DFT results

DFT (PBEsol) run on AlGaIn4S6, 2D form (remark: doubtful) finished: ionization energy = 6.39 eV
DFT-LDA run on Ba2S4Zr (I4/mmm, #139), biaxially strained by -0.5% in the (001) plane finished: lowest optical phonon at the zone centre (negative if imaginary) = -73.96 cm⁻¹
PBE+D3 run on GeSe, 2D form, under an in-plane biaxial strain of +1% finished: energy relative to the unstrained cell = 1.451 meV/atom, mean in-plane stress, positive in tension = 0.392 N/m
PET-OMat-S (machine-learned potential) run on CeCo4Si4Y (C2/m, #12), biaxially strained by -1% in the (001) plane finished: volume = 14.7 Å³/atom
DFT (PBEsol) run on ilmenite-type GeMnO3, -1.2% [0001] uniaxial strain (remark: doubtful: differences from other cells or methods may come from unequal k-meshes, smearings or other settings) finished: largest spin moment on one atom = 3.950 μB; vs experiment: unstrained GeMnO3 (R-3): ordered moment = 4.6 μB (for Mn, 4.2 K, time-of-flight neutron powder diffraction)
GLLB-SC run on N8SiTi5 (F-43m, #216) finished: theoretical band gap = 1.46 eV
DFT (PBE) run on HfO4Zr (P-4m2, #115), +1% [001] uniaxial strain finished: mean electron effective mass = 0.91 m_e
r2SCAN meta-GGA run on Mg3CdO4 (Cm) finished: mean electron effective mass = 0.33 m_e
DFT (PBE) run on Bi2Ge2STe4 (Cm, #8) finished: formation energy = -0.12 eV/atom
PBEsol+D3(BJ) run on argutite (GeO2), biaxially strained by -1% in the (100) plane finished: theoretical band gap = 1.83 eV; vs experiment: unstrained GeO2 (rutile, P42/mnm): band gap = 4.68 eV
r2SCAN meta-GGA run on L12 LaPb3 (Pm-3m, #221), biaxially strained by -1% in the (001) plane finished: volume = 30.2 Å³/atom; vs experiment: unstrained LaPb3 (Pm-3m): volume = 30.16 Å³/atom (diffraction)
MEAM (force field) run on FeMn2Ni3 (Cmmm, #65) (remark: doubtful: it relaxed to a cell whose proportions differ from the given one's by over 8%) finished: shear modulus (Hill average) = 63.35 GPa, Young's modulus (Hill average) = 168.7 GPa, Poisson's ratio (Hill average) = 0.331, longitudinal speed of sound in a polycrystal = 5.555 km/s, transverse speed of sound in a polycrystal = 2.791 km/s, elastic Debye temperature = 411.3 K
GW (G₀W₀@LDA) run on Cu4OS (P-43m, #215), +2% [111] uniaxial strain finished: theoretical smallest direct gap = 1.722 eV
DFT (PBE) run on BaCaO6Zr2 (P4/mmm, #123), under 2 GPa finished: volume = 14.4 Å³/atom
DFT-LDA run on NbW2MoSe8 (Imm2), at 4.5 GPa (remark: doubtful) finished: density of states within about 0.4 eV of the Fermi level = 0.265 states/eV per atom
r2SCAN meta-GGA run on AsGa2In3P4 (R3m, #160) finished: mean electron effective mass = 0.07 m_e
PET-OMAD-S (machine-learned potential) run on Al2B2N3P (Amm2) finished: lowest optical phonon at the zone centre (negative if imaginary) = 55.91 cm⁻¹
r2SCAN meta-GGA run on Ge2Si5Sn (P3m1, #156), under 4 GPa finished: volume = 21.3 Å³/atom
rev-vdW-DF2 run on HfPtS4 (P2/m, #10) finished: mean electron effective mass = 0.42 m_e
MACE-MPA-0 (machine-learned potential) run on Ni3FeSi4 (R3) finished: elastic constant C44 = 97.56 GPa, Poisson's ratio (Hill average) = 0.304, longitudinal speed of sound in a polycrystal = 7.096 km/s, transverse speed of sound in a polycrystal = 3.763 km/s, elastic Debye temperature = 564.0 K
DFT (PBE) run on HgMgS3Zn (P3m1, #156) (remark: doubtful: it includes the strain energy of another functional's geometry) finished: formation energy = -0.58 eV/atom
HSE06@PBE run on O6Si2Sn (C222, #21) finished: theoretical smallest direct gap = 5.297 eV
DFT (PBE) run on SSeZr (R3m, #160), fixed SnSSe cell finished: mean distance to the nearest neighbour = 2.627 Å, mean distance from the Zr site to its 6 nearest neighbours = 2.654 Å
r2SCAN meta-GGA run on Li2ZrWO6 (R3) finished: density = 5.953 g/cm³, mean distance to the nearest neighbour = 1.950 Å, lattice constant a = 5.169 Å, lattice constant c = 13.92 Å, mean distance from the W site to its 6 nearest neighbours = 1.931 Å